Calculated properties

| formula | symmetry | method | average volume per atom [Å3/atom] | measured |
|---|---|---|---|---|
| tetragonal Mo5Si3 | I4/mcm | PBE | 14.4 | volume 14.17 Å³/atom (diffraction) |
| manganese germanium diphosphide chalcopyrite | - | HSEsol | 20.6 | - |